tetragonal Co1 Ni9 Pt2 (P4/mmm) | EAM (force field) | C44 109.2 GPa | Poisson's ratio (Hill) 0.337 | longitudinal sound speed in the polycrystalline material 4.973 km/s | shear sound speed (polycrystalline) 2.467 km/s | elastic Debye temperature θD 367.7 K
orthorhombic Ag1 Bi1 (Cmcm) | DFT-PBEsol | V/N 23.6 Å³/atom
rhombohedral Ag2 Cl6 La1 Na1 (R3), at 6 GPa | DFT-HSE06 | calculated Eg (direct) 4.268 eV
rhombohedral Cu1 In2 O6 Pt1 (R3), with the lattice vectors of CuBi2PtO6 | r²SCAN-L | net spin moment 0.10 μB/atom
Zr5BSn3 (P63/mcm), -1% uniaxial strain along [1-100] | DFT-PBEsol | calculated electronic band gap 0.00 eV
tetragonal Co4 Fe3 (I4/mmm) | MEAM (force field) | compression modulus 213 GPa
SrCuTeO6 (P-31c) | DFT-r2SCAN | V/N 13.6 Å³/atom
monoclinic Al3 S1 Se2 (C2/m), ordered C2/m structure | DFT-r2SCAN | calculated electronic band gap 0.00 eV
hexagonal In3 Pd2 Pt1 Ti3 (P-62m) | DFT-r2SCAN | length of lattice vector a 7.633 Å | c-axis lattice parameter 3.136 Å | density 9.402 g/cm³ | mean NN distance 2.764 Å
ZnIn4As4S (R3m) | EV93 | me* 0.04 m_0
tetragonal ordered Ba0.5Sr0.5Te (P4/mmm) | PET-OMAD-S (machine-learned potential) | V/N 39.2 Å³/atom
monoclinic S1 Sn1 Te1 (P21/m) | LAK (remark: doubtful: it includes the strain energy of another functional's geometry) | energy relative to the P2/m phase 13.50 meV per atom
orthorhombic ordered Rb0.5K0.5CO (Cmcm) | PBEsol+D3(BJ) (remark: doubtful) | mh* (harmonic average over directions) 2.576 m_0
tetragonal Ag1 Bi1 Cu2 Se4 (I-42m) | DFT-HSE06 (remark: without LO-TO splitting) | ω_max(Γ) 197 cm⁻¹
monoclinic Mo1 Ta1 W4 (C2/m) | DFT-PBEsol | formation energy -0.07 eV atom⁻¹
monoclinic Cl3 Cs1 I1 In2 Tl1 (Cm) | HISS (remark: doubtful: it includes the strain energy of another functional's geometry) | configurational energy (Pm ordering taken as zero) -1.387 meV per atom
trigonal Ge3 Ni1 Pt2 Ti3 (P3m1) | DFT-r2SCAN | V/N 16.7 Å³/atom
triclinic ordered Cu2Zn0.5Cd0.5SiS2Se2 (P1), -0.5% axial strain in the [010] direction | DFT-PBEsol | V/N 19.7 Å³/atom
orthorhombic Co5 Ga6 (Immm), +1% axial strain in the [100] direction | PET-OMat-S (machine-learned potential) | V/N 12.8 Å³/atom
monoclinic Al7 As3 N2 P2 (Cm) | DFT-HSE06 | V/N 17.8 Å³/atom
orthorhombic Ag2 Pd1 Se1 (Cmcm), with the lattice vectors of PdAg2S | DFT-PBEsol | calculated electronic band gap 0.00 eV
monoclinic C28H22O2S4 (P21/c) | rVV10 | V/N 10.5 Å³/atom; vs experiment: volume = 10.96 Å³/atom (173 K, diffraction)
Sr2Fe2BiSbN (Cm), on the lattice of Sr2Fe2BiAsN | DFT-r2SCAN | DOS within ~0.2 eV of EF 0.257 states/eV per atom | spin polarization around the Fermi energy 12.52 % | maximum spin magnetic moment on a single atom 2.627 Bohr magnetons
cubic ordered Mg1.75Cd0.25Si (P-43m) | TPSS (remark: doubtful: it includes the strain energy of another functional's geometry) | formation energy -0.11 eV atom⁻¹
orthorhombic Ni1 Pt2 Zn1 (Pmmm), spin-paired calculation | mBEEF | DOS within ~0.4 eV of EF 1.093 states/eV per atom
Pd2Al (I4/mcm) | PBEsol+SOC | calculated electronic band gap 0.00 eV
orthorhombic ordered Mg0.25Hg0.25Zn0.5Te (Ama2) | r²SCAN-L | mh* (harmonic average over directions) 0.241 m_0
orthorhombic Ca3 Cd1 Zn3 (Imm2) | DFT-r2SCAN | DOS within ~0.2 eV of EF 0.683 states/eV per atom
MnCo4Al2Ga (Pmmm) | DFT-r2SCAN (remark: doubtful) | density 7.424 g/cm³ | mean NN distance 2.446 Å | length of lattice vector a 2.915 Å | unit cell dimension b 3.989 Å | c-axis lattice parameter 7.970 Å | average distance from the Ga site to its 14 nearest neighbors 2.636 Å
Al4PAs3 (Amm2), on the lattice of Ga4PAs3 | DFT-r2SCAN | compression modulus 82 GPa
rhombohedral Br2 I1 Na1 (R-3m) | DFT-PBEsol | C44 -0.24 GPa
Sc6ZrTiO2 (Cm) | DFT-r2SCAN | V/N 18.6 Å³/atom